TiGeSiO6 (No. 3), (001) biaxial strain, ε_∥ = -3%, ε_⊥ = 0 by r²SCAN → average nearest-neighbor distance ⟨d_NN⟩ 1.656 Å, shortest bond length from Si to its first coordination sphere 1.593 Å, longest center-to-vertex distance in the Si coordination polyhedron 1.601 Å
ordered SrZr0.5Ti0.5O3 (No. 124) by GGA-PBEsol (remark: doubtful) → directional harmonic mean hole mass ⟨1/m_h*⟩⁻¹ 2.208 m0
CuPt-ordered In0.5Ga0.5Sb by r²SCAN → density ρ 5.543 g cm⁻³, average nearest-neighbor distance ⟨d_NN⟩ 2.706 Å, lattice constant a 4.488 Å, length of lattice vector c 22.05 Å, average nearest-neighbor distance at the 4-coordinate Sb site 2.752 Å
2H delafossite copper indium oxide, (11-20) biaxial strain, ε_∥ = +1.6%, ε_⊥ = 0 by PET-MAD-S 1.6+D3(BJ) (machine-learned potential) (remark: without LO-TO splitting) → highest-frequency Γ mode without LO–TO splitting 680 1/cm [expt.: unstrained CuInO2 (3-layer polytype, R-3m): highest zone-centre phonon = 678 cm⁻¹ (powder, Raman)]
RuFe5Pt2 (No. 65), shear strain of +2.25% between the [100] and [010] directions by LDA → computed energy band gap 0.00 eV
Fe2Ru3Ni3 (No. 47), ε_[010] = -2.4%, uniaxial by r²SCAN → magnetization M 0.97 Bohr magnetons per atom
V3Hf2Ta3C8 (No. 6), +3% (100) biaxial strain by WC → density of electronic states g(E) within roughly 0.4 eV on either side of the Fermi level 0.490 states/eV per atom
WRuIr2O8 (No. 47) by SevenNet-l3i5 (machine-learned potential) → min. optical phonon freq. at Γ (imag. as negative) 72.11 1/cm
Co12Ni8B6Sb3 (No. 225) by GGA-PBE → magnetization M 0.47 Bohr magnetons per atom
ordered PbS0.25Se0.75 (No. 123) by GGA-PBEsol → cell volume per atom 27.5 Å^3/atom
InGa3P3Sb (Pmm2), +2.4% uniaxial strain along [100] by GGA-PBE → longest center-to-vertex distance in the P coordination polyhedron 2.586 Å, mean lateral strain ε_lat -0.514 %
K6OBr4 (No. 167) by AM05 (remark: doubtful: it includes the strain energy of another functional's geometry) → heat of formation -1.74 eV/atom
lanthanum aluminum oxide (LaAlO3) (No. 140), (001) biaxial strain, ε_∥ = +3%, ε_⊥ = 0 by GGA-PBE → min. optical phonon freq. at Γ (imag. as negative) -83.80 1/cm, mean high-frequency relative permittivity 4.708, direction-averaged n(0) 2.170, signed birefringence (n_ε − n_ω) 0.033 [expt.: unstrained LaAlO3 (R-3c): refractive index = 2 (at 1240 nm, spectroscopic ellipsometry); unstrained LaAlO3 (phase not stated): electronic permittivity = 4]
ordered W0.5Mo0.5Se2 (No. 187), +1.6% (0001) biaxial strain by PET-OMat-S+D3(BJ) (machine-learned potential) → strain energy per atom 6.750 meV/atom, mean biaxial stress (tension positive) 3.331 GPa
Pb5Zr3Sn2O15 (No. 160) by GGA-PBE → heat of formation -2.06 eV/atom
zinc-blende CdTe (F-43m), +0.8% uniaxial strain along [001] by GGA-PBE → cell volume per atom 35.9 Å^3/atom [expt.: unstrained CdTe (F-43m): volume = 34.01 Å³/atom (diffraction)]
layered Li2MnO3 (No. 12), at a pressure of 3 GPa by LDA → magnetization M 0.00 Bohr magnetons per atom
WSSe, nanosheet by GGA-PBEsol (remark: doubtful) → ionization potential (IP) 5.10 eV
MgSnTa2O8 (No. 38), -1% (010) biaxial strain by GGA-PBE → directional harmonic mean hole mass ⟨1/m_h*⟩⁻¹ 1.527 m0, strain energy per atom 1.497 meV/atom, mean biaxial stress (tension positive) -1.544 GPa
MgZn2O3 (No. 9), ε_[001] = -3%, uniaxial by rigid-ion Morse (force field) → cell volume per atom 11.6 Å^3/atom
GaAl5N3P3 (No. 8) by GGA-PBEsol → electron effective mass 0.26 m0
ordered InTe0.25Se0.625S0.125, nanosheet, uniaxially strained in-plane by -1.5%, normal to a shortest lattice vector by PBE+D3(BJ) → electron affinity (EA) 4.17 eV
Tl2ZnTiS4 (No. 12) by PET-MAD-S 1.6 (machine-learned potential) → heat of formation -0.95 eV/atom
GeZr2TiO8 (No. 12), same cell size and shape as HfZr2TiO8 by GGA-PBEsol → directional harmonic mean hole mass ⟨1/m_h*⟩⁻¹ 1.952 m0